Simulation summary

DFT (PBEsol) predicts that ScZnAsO (space group P4/nmm) has a ΔEf of -1.7 eV/atom.
Experimentally, PbTe (rocksalt, Fm-3m) has a highest zone-centre phonon of 25.81 cm⁻¹ (single crystal, 100 K, inelastic neutron scattering). DFT (PBEsol) gives PbTe (space group P6_3/mmc) (remark: without LO-TO splitting) an ω_max(Γ) of 108 1/cm.